Simulation summary

With GGA-PBE, we obtain for a two-dimensional structure of ordered GeTe0.25Se0.75 a harmonic mean of the directional hole effective masses of 0.215 m_0 and an alloy formation energy referenced to the corresponding GeTe and GeSe sheets of 4.855 meV per atom.
With PBE0@PBE, we obtain for Ge1 Hf1 Te4 (Cmc21) a calculated smallest direct gap of 1.589 eV.
Measurements on Mg0.5Zn0.5O (alloy, P63mc) find a band gap of 4.5 eV (film). With GGA-PBE, we obtain for the (11-20) facet of ordered Mg0.5Zn0.5O (R3m) (4.9 Å thick) a calculated E_g of 1.99 eV.
With GGA-PBEsol, we obtain for the (11-20) facet of intermetallic MnFeNi (P3m1) (6.1 Å thick) (remark: doubtful) a work function of 4.54 eV.